- Ca2CuCd2P3 (space group P63/mmc): the study of doping limits (r2SCAN+rVV10, against HSE06's band edges) p-type doping limit relative to the valence band maximum -0.40 eV, n-type doping limit below the conduction band minimum 0.78 eV
- ScOsSi (space group P4/nmm): DFT-r2SCAN crystallographic density Dx 8.35 g/cm^3, decomposition energy (negative if stable) 167 meV atom⁻¹, crystal binding energy relative to isolated atoms 6.29 eV per atom, total DOS at the Fermi energy 0.62 per eV per atom
- LaScS3 (space group Pnma): DFT-HSE06 calculated bandgap 2.79 eV
- CsY2CuS4 (space group Cmcm): DFT-HSE06 calculated bandgap 2.00 eV
- rhombohedral NaAsF6 (space group R-3): DFT-r2SCAN ΔEf -2.56 eV per atom
- RbInBr2 (space group I41/amd): r2SCAN+rVV10 volume 37.5 A^3/atom
- Fe2VSi (space group Fm-3m): DFT-r2SCAN crystallographic density Dx 7.10 g/cm^3, decomposition energy (negative if stable) -21 meV atom⁻¹, crystal binding energy relative to isolated atoms 5.03 eV per atom, total DOS at the Fermi energy 0.36 per eV per atom
- CoB (space group P63/mmc): DFT-r2SCAN volume 8.0 A^3/atom; vs experiment: CoB (Pnma): volume = 7.86 Å³/atom (diffraction)
- Cs3CaSnCl7 (space group I4mm): DFT-HSE06 calculated minimum direct band gap 1.98 eV
- Bi5NbO8(AsO4)2 (space group P2): r2SCAN+rVV10 ΔEf -1.61 eV per atom
- ErCo4B4 (space group P42/nmc), interstitial H: DFT-r2SCAN (remark: 4f moments left out) Eb of one added H atom -0.68 eV, effective volume of one added hydrogen atom 2.8 Å3, change in total magnetic moment of the cell on adding one H atom 0.00 μ_B
- Y3Si5–Si junction with doping density N = 3 × 10²⁰ cm⁻³: DFT-PBEsol work of separation 2.84 J/m²